Crystal & Space group & System & Theory & Remark & Result & experiment \\
\hline
Chevrel-phase Mo$_{6}$SnS$_{8}$ & - & biaxial ε$_{∥}$ = -0.8%, (10-10) plane & PBEsol & - & c-axis lattice parameter 11.25 Å; mass density 5.909 g cm⁻³; avg. NN distance r$_{NN}$ 2.412 Å; minimum distance from Mo to its nearest neighbors 2.370 Å; longest Mo–neighbour distance in the first coordination sphere 2.748 Å; strain along the (10-10) plane normal 0.972 % & unstrained Mo6SnS8 (R-3): a = 9.181, c = 11.363 Å (diffraction) \\
tetragonal Pb$_{3}$ZrTi$_{2}$O$_{9}$ & P4mm, no. 99 & - & PBE & doubtful & c-axis lattice parameter 14.13 Å & - \\
rhombohedral BaCeO$_{2}$F$_{2}$ & R3m, no. 160 & biaxial ε$_{∥}$ = -0.5%, (10-10) plane & PBE & - & c-axis lattice parameter 20.76 Å; mass density 5.699 g cm⁻³; avg. NN distance r$_{NN}$ 2.349 Å; minimum distance from O to its nearest neighbors 2.056 Å; longest O–neighbour distance in the first coordination sphere 2.928 Å; strain along the (10-10) plane normal 0.672 % & - \\
hexagonal TaNbCo$_{6}$ & P-6m2, no. 187 & uniaxial strain ε = +1.5% along [11-20] & PBE & - & c-axis lattice parameter 4.133 Å; mass density 10.81 g cm⁻³; avg. NN distance r$_{NN}$ 2.483 Å; minimum distance from Ta to its nearest neighbors 2.581 Å; longest Ta–neighbour distance in the first coordination sphere 2.621 Å; average transverse strain -0.409 % & - \\
Cu2ZnHfS4 & I-4 & +2% uniaxial strain along [110] & PBEsol & - & c-axis lattice parameter 10.68 Å; mass density 5.362 g cm⁻³; avg. NN distance r$_{NN}$ 2.305 Å; minimum distance from Cu to its nearest neighbors 2.286 Å; longest Cu–neighbour distance in the first coordination sphere 2.290 Å; average transverse strain -0.758 % & - \\
Bi2Mn2O3Se2 & I4/mmm & +2% uniaxial strain along [100] & PBE & not the ground state & c-axis lattice parameter 19.28 Å; mass density 7.721 g cm⁻³; avg. NN distance r$_{NN}$ 2.325 Å; minimum distance from Bi to its nearest neighbors 2.355 Å; longest Bi–neighbour distance in the first coordination sphere 2.383 Å; average transverse strain -0.737 % & - \\
matlockite-type PbFI & - & - & PBE & doubtful & c-axis lattice parameter 10.09 Å & a = 4.23, c = 8.77 Å \\
tetragonal ZrNbN$_{2}$ & P4/mmm, no. 123 & uniaxial strain ε = +1.5% along [100] & PBE & - & c-axis lattice parameter 4.507 Å; mass density 7.653 g cm⁻³; avg. NN distance r$_{NN}$ 2.253 Å; minimum distance from Nb to its nearest neighbors 2.253 Å; longest Nb–neighbour distance in the first coordination sphere 2.260 Å; average transverse strain -0.461 % & - \\
rhombohedral VTaC$_{2}$ & R-3m, no. 166 & biaxial ε$_{∥}$ = +3%, (10-10) plane & PBE & - & c-axis lattice parameter 15.34 Å; mass density 9.981 g cm⁻³; avg. NN distance r$_{NN}$ 2.155 Å; minimum distance from Ta to its nearest neighbors 2.208 Å; longest Ta–neighbour distance in the first coordination sphere 2.242 Å; strain along the (10-10) plane normal -1.644 % & - \\
hexagonal AlBNAs & P-6m2, no. 187 & uniaxial strain ε = +1% along [11-20] & PBE+D3(BJ) & - & c-axis lattice parameter 6.477 Å; mass density 3.513 g cm⁻³; avg. NN distance r$_{NN}$ 1.882 Å; minimum distance from B to its nearest neighbors 1.883 Å; longest B–neighbour distance in the first coordination sphere 1.889 Å; average transverse strain -0.222 % & - \\
rhombohedral Co$_{3}$PtGeSi$_{3}$ & R3, no. 146 & biaxial ε$_{∥}$ = +1.5%, (11-20) plane & PBE & - & c-axis lattice parameter 8.215 Å; mass density 8.858 g cm⁻³; avg. NN distance r$_{NN}$ 2.380 Å; minimum distance from Si to its nearest neighbors 2.355 Å; longest Si–neighbour distance in the first coordination sphere 3.058 Å; strain along the (11-20) plane normal -1.394 % & - \\
tetragonal CoNiGeSi & P4mm, no. 99 & biaxial ε$_{∥}$ = +3%, (100) plane & PBEsol & - & c-axis lattice parameter 4.922 Å; mass density 7.556 g cm⁻³; avg. NN distance r$_{NN}$ 2.370 Å; minimum distance from Co to its nearest neighbors 2.352 Å; longest Co–neighbour distance in the first coordination sphere 2.722 Å; strain along the (100) plane normal -4.929 % & - \\